First-principles data

We ran HSE06@PBE on trigonal GeMgN₂ (space group P3m1, No. 156) (+1.5% uniaxial strain parallel to [0001]) and found that its calculated smallest direct gap is 1.481 eV. Experimentally, GeMgN2 (Pna21) has a band gap of 4.28 eV (film, optical transmittance).
When rhombohedral Li₂O₆SbTa (space group R3̄, No. 148) is calculated with PET-OMat-S (machine-learned potential) (remark: without LO-TO splitting), the ω_max(Γ) is 831 cm-1.
When monoclinic Al₈RbY (space group C2/m, No. 12) (+0.5% biaxial strain parallel to (010)) is calculated with DFT (LDA), the unit-cell parameter a is 12.04 angstrom, the lattice constant b is 4.331 angstrom, the c is 8.592 angstrom, the D_calc is 3.106 g cm⁻³, the average nearest-neighbor distance is 2.719 angstrom and the minimum first-shell coordination distance d_min of Rb is 3.381 angstrom.
We ran DFT-PBEsol on an isolated sheet of Mo₂Te₆Ti (remark: doubtful) and found that its electron work function is 4.67 eV.
When Ca3Al2N4 (space group C2/c) (+1% uniaxial strain along [001]) is calculated with DFT-PBE, the calculated smallest direct gap is 2.584 eV.
We ran DFT-PBEsol on rhombohedral CSi₃ (space group R3m, No. 160) and found that its cell volume per atom is 14.3 A^3/atom.
We ran DFT (LDA) on TaSbO5 (space group Pm) (+1.6% biaxial strain in the (100) plane) and found that its hole effective mass (harmonic mean over directions) is 1.964 m_0, its energy difference ΔE with respect to the unstrained lattice is 5.648 meV/atom and its avg. in-plane stress (+ = tension) is 4.825 GPa.
When Cd2SeTe (space group P3m1) is calculated with DFT-PBEsol, the ΔH_f is -0.46 eV per atom.
We ran GW (G0W0 from PBE) on cubic BiCo₄Sb₃Zr₄ (space group P4̄3m, No. 215) and found that its calculated smallest direct gap is 1.849 eV.
We ran rev-vdW-DF2 on Cr4OS3Cl4 (space group Pmm2) and found that its cell volume per atom is 19.0 A^3/atom.
We ran DFT-PBEsol on orthorhombic AgPt₃ (space group Cmmm, No. 65) and found that its cell volume per atom is 15.3 A^3/atom. In experiments on AgPt3 (Pm-3m), the volume is 14.83 Å³/atom (diffraction).
When orthorhombic Al₂In₃P₂Sb₃ (space group Imm2, No. 44) is calculated with DFT-PBE (remark: doubtful: the gap is so narrow that the bands may be crossed or inverted), the calculated smallest direct gap is 0.092 eV.
We ran DFT-PBEsol on Fe3CoPdNi (space group Amm2) (-0.75% uniaxial strain along [001]) and found that its near-Fermi-level density of states (DOS, window half-width ≈ 0.2 eV) is 0.861 states/eV per atom, its spin polarization near the Fermi level is -51.65 %, its highest spin moment of any atom is 2.768 Bohr magnetons, its energy difference ΔE with respect to the unstrained lattice is 0.222 meV/atom and its uniaxial stress σ (positive in tension) is -0.854 GPa.
We ran DFT (LDA) on RuPtCu2Al8 (space group C222) (-2.25% biaxial strain in the (001) plane, other dimensions held) and found that its near-Fermi-level density of states (DOS, window half-width ≈ 0.4 eV) is 0.397 states/eV per atom, its energy difference ΔE with respect to the unstrained lattice is 14.55 meV/atom and its avg. in-plane stress (+ = tension) is -7.665 GPa.
We ran DFT-PBEsol on monoclinic Si₄TaTi (space group C2/m, No. 12) and found that its calculated electronic band gap is 0.00 eV.
We ran PET-OMat-S (machine-learned potential) on monoclinic RhRu₅ (space group C2/m, No. 12) ((001) biaxial strain, ε_∥ = +2.4%, ε_⊥ = 0) and found that its energy difference ΔE with respect to the unstrained lattice is 32.83 meV/atom and its avg. in-plane stress (+ = tension) is 14.85 GPa.
When hexagonal AgAl (space group P6̄m2, No. 187) is calculated with DFT-r2SCAN, the near-Fermi-level density of states (DOS, window half-width ≈ 0.2 eV) is 0.210 states/eV per atom and the average v_F is 10.76 10⁵ m/s.
When alpha-CuInSe₂ is calculated with r2SCAN+D4, the cell volume per atom is 24.3 A^3/atom. In the lab, it shows a volume of 24.30 Å³/atom (293 K, diffraction).
We ran DFT-r2SCAN on hexagonal Co₆GeSiTa (space group P6̄, No. 174) and found that its near-Fermi-level density of states (DOS, window half-width ≈ 0.2 eV) is 0.721 states/eV per atom, its spin polarization near the Fermi level is -60.93 % and its highest spin moment of any atom is 0.978 Bohr magnetons.
When orthorhombic BaHf₂O₆Sr (space group Amm2, No. 38) is calculated with DFT-PBE (remark: doubtful), the calculated smallest direct gap is 3.935 eV.
When monoclinic C₃HfN₃Ti₅ (space group Cm, No. 8) (+1.2% biaxial strain parallel to (100)) is calculated with DFT-PBEsol, the cell volume per atom is 10.2 A^3/atom.
When orthorhombic NbP₂Ta (space group Imm2, No. 44) ([010]–[001] shear strain: +3%) is calculated with DFT-PBE, the energy difference ΔE with respect to the unstrained lattice is 4.492 meV/atom and the stress in shear is 3.127 GPa.
We ran DFT-PBEsol on LiCl (space group P63mc) (remark: without LO-TO splitting) and found that its ω_max(Γ) is 374 cm-1. In the lab, LiCl (Fm-3m) shows a highest zone-centre phonon of 201 cm⁻¹ (film, far-infrared transmission).
When rhombohedral NSr₂ (space group R3̄m, No. 166) is calculated with rSCAN (remark: doubtful: it includes the strain energy of another functional's geometry), the ΔH_f is -0.70 eV per atom.
When hexagonal Ag₃Au₃In₂ (space group P6̄m2, No. 187) is calculated with PET-OMat-S (machine-learned potential) (remark: without LO-TO splitting), the ω_max(Γ) is 147 cm-1.
When monoclinic C₂GeSi₄Sn (space group Pm, No. 6) (+3% biaxial strain parallel to (100)) is calculated with DFT-PBEsol, the cell volume per atom is 16.7 A^3/atom.
We ran DFT-PBE on monoclinic Ge₂HfNbSi₂ (space group C2, No. 5) (+1% uniaxial strain parallel to [010]) and found that its calculated electronic band gap is 0.00 eV.
We ran DFT (LDA) on ZrHfSi2 (space group Pmmn) and found that its ΔH_f is -0.59 eV per atom.
When rhombohedral C₂ScV (space group R3̄m, No. 166) is calculated with r2SCAN+rVV10, the near-Fermi-level density of states (DOS, window half-width ≈ 0.2 eV) is 0.190 states/eV per atom and the average v_F is 4.588 10⁵ m/s.
We ran DFT-PBEsol on hexagonal C₂SiTi (space group P6₃mc, No. 186) and found that its electron band mass is 0.66 m_0.
When orthorhombic Co₄Fe₃Pt₅ (space group Pmmm, No. 47) is calculated with EAM (force field) (remark: without LO-TO splitting), the ω_max(Γ) is 259 cm-1.
We ran DFT-PBEsol on tetragonal Ru₃TaW₄ (space group P4/mmm, No. 123) and found that its near-Fermi-level density of states (DOS, window half-width ≈ 0.2 eV) is 0.884 states/eV per atom.